Computed values

Q: What does r2SCAN0 give for Ga$_{6}$Al$_{2}$NP$_{7}$ (space group Cm, #8)?
A: The calculated widest band gap in the vicinity of the Fermi level is 1.310 eV and the calculated highest occupied to lowest unoccupied eigenvalue gap is 1.310 eV.

Q: What does v2-sregTM give for neutral O$_{i}$ in Hf$_{5}$ZrN$_{5}$ (space group C2/m, #12) (44-site supercell)?
A: The average DOS within approximately ±0.4 eV of the Fermi level is 0.345 states/eV per atom.

Task: estimate the rVV10 result for a two-dimensional (2D) nanosheet of Lu$_{2}$CAt$_{2}$ (space group P$\bar{3}$m1, #164) (2 ML).
Answer: CBM depth below vacuum 4.33 eV

Task: estimate the r2SCAN+rVV10 result for Sr$_{2}$NiPt$_{5}$Ga$_{8}$ (space group Cm, #8) (middle dopant–dopant configuration) (remark: doubtful: the reference from which the result counts may be unsound).
Answer: binding energy E$_{b}$ of the defect pair (negative for attraction) -0.282 eV

Task: estimate the r2SCAN result for a neutral Na vacancy (10-fold site) in Na4CdAs2 (space group R-3m) (28-atom cell).
Answer: mean outward relaxation of the nearest neighbours around the defect -0.114 angstrom and max. displacement of host atoms 0.422 angstrom

Q: What does PBEsol give for ZnCN$_{2}$ (zinc carbodiimide) (space group I$\bar{4}$2d, #122)?
A: The mean atomic volume is 13.0 Å³ per atom.
Experiment gives it a volume of 13.16 Å³/atom (293 K, diffraction).

Task: estimate the r2SCAN result for Nb4Ru (space group P-1).
Answer: average DOS within approximately ±0.4 eV of the Fermi level 0.743 states/eV per atom

Q: What does r2SCAN give for N$_{O}$ (next to 1 Co and 1 Mn) in Sr$_{2}$LaCoMnO$_{7}$ (space group I4mm, #107) (on 1 of 28 sublattice sites) (remark: doubtful)?
A: The net spin magnetic moment per cell is 21 μ_B.

Task: estimate the WC result for the (10$\bar{1}$0) surface plane of Ba$_{2}$SrAu$_{6}$ (space group P6/mmm, #191) (21.4-Å-thick slab).
Answer: average DOS within approximately ±0.2 eV of the Fermi level 0.313 states/eV per atom

Task: estimate the r2SCAN result for neutral Va$_{Se}$ (site 6 of 6) in Cd$_{7}$Se$_{6}$Te (space group R3m, #160) (42 atoms per supercell, pure elements as reference).
Answer: E$_{form}$ 3.09 eV

Task: estimate the r2SCAN result for the (110) surface plane of BaAgInP$_{2}$ (space group C2/m, #12) (8.1-Å-thick slab).
Answer: surface formation energy 0.56 J/m²

Task: estimate the PBEsol result for Hf$_{2}$Ti$_{4}$BiSb (space group P$\bar{1}$, #2).
Answer: ΔE$_{f}$ -0.31 eV per atom

Q: What does HISS give for the (010) surface of Rh6NiAl5 (space group Cmmm) (12.6 Å film) (remark: doubtful: it includes the strain energy of another functional's geometry)?
A: The surface formation energy is 2.27 J/m².

Task: estimate the r2SCAN result for the (11$\bar{2}$0) surface plane of ZnReF$_{6}$ (space group R$\bar{3}$, #148) (10.3-Å-thick slab).
Answer: surface formation energy 0.78 J/m²

Q: What does r2SCAN give for NbNi$_{2}$ (space group P6$_{3}$/mmc, #194)?
A: The average DOS within approximately ±0.4 eV of the Fermi level is 1.300 states/eV per atom.

Task: estimate the r2SCAN result for the (11$\bar{2}$0) surface plane of KTlAu$_{2}$Te$_{2}$ (space group P$\bar{3}$m1, #164) (11.6-Å-thick slab).
Answer: surface formation energy 0.25 J/m²

Task: estimate the r2SCAN result for Ge$_{Sn}$ (site 3 of 3) in Ca$_{2}$Ag$_{3}$AlSn$_{4}$ (space group C222, #21) (on 1 of 12 sublattice sites).
Answer: length of lattice vector a 6.222 angstrom, lattice constant b 6.260 angstrom, c 12.24 angstrom, average distance from the dopant site to its 5 nearest neighbors 2.615 angstrom and relative variation of the volume per atom -1.423 %

Task: estimate the PBEsol result for SrPuO4 (space group R-3m).
Answer: mean atomic volume 13.2 Å³ per atom

Q: What does r2SCAN give for neutral H$_{i}$ in Ti$_{2}$RuRh (space group Fm$\bar{3}$m, #225) (32-site supercell)?
A: The average DOS within approximately ±0.4 eV of the Fermi level is 0.826 states/eV per atom.

Q: What does r2SCAN+D3(BJ) give for a two-dimensional (2D) nanosheet of NbW$_{3}$S$_{7}$Se (space group Cm, #8) (2 ML)?
A: The average DOS within approximately ±0.2 eV of the Fermi level is 0.282 states/eV per atom.

Task: estimate the PBEsol result for CoMg$_{7}$Zn (space group P$\bar{6}$, #174).
Answer: calculated VBM–CBM gap 0.00 eV

Q: What does PBEsol give for the (010) surface of InGa4NAs4 (space group Cm) (3.9 Å film)?
A: The CBM depth below vacuum is 3.52 eV.

Task: estimate the HSE06 result for Cl substituting for F (5-fold site) in Rb2CuF5 (space group P4/mmm) (1 in 20).
Answer: calculated widest band gap in the vicinity of the Fermi level 3.192 eV, calculated highest occupied to lowest unoccupied eigenvalue gap 2.470 eV, net spin magnetic moment per cell 4 μ_B and maximum spin magnetic moment on a single atom 1.286 μ_B

Q: What does PBEsol+D3 give for a two-dimensional (2D) nanosheet of InSbS$_{2}$Se (space group P2$_{1}$/m, #11) (1-layer-thick film)?
A: The CBM depth below vacuum is 3.99 eV.